Simulation summary

compound & space group & case & lab value & theory & result \\
\hline
tetragonal FeUAs2 & P4/nmm & - & - & DFT-r2SCAN & formation energy per atom -0.69 eV/atom \\
Tl2HfBr6 & P4/mnc & - & - & r²SCAN+rVV10 & formation energy per atom -1.36 eV/atom \\
B2 CoHf & Pm-3m & - & - & DFT-r2SCAN & maximum on-site magnetic moment 1.44 μB; net magnetization 0.35 T; magnitude of the spin polarisation P at the Fermi energy 63 % \\
tetragonal TiBeCu2S4 & P-42m & - & - & r²SCAN+rVV10 & calculated band gap 1.04 eV \\
monoclinic ReBe4N5 & P2_1 & - & - & DFT-HSE06 & calculated direct gap E_g^dir 2.72 eV \\
monoclinic TlFr4IBr4 & Cm & - & - & r²SCAN+rVV10 & formation energy per atom -1.72 eV/atom \\
triclinic CrO5S & P-1 & element: Cr & - & PBEsol+U+V & average U value from linear response theory 7.97 eV; mean extended Hubbard parameter V for metal–ligand pairs (linear response) 1.63 eV; d-orbital contribution to the valence band maximum from PBEsol+U+V 14 % \\
monoclinic copper silver selenide (AgCuSe) & C2/m & - & AgCuSe (Pmmn): volume = 17.57 Å³/atom (diffraction) & DFT-r2SCAN & average volume per atom 20.0 Å³ per atom \\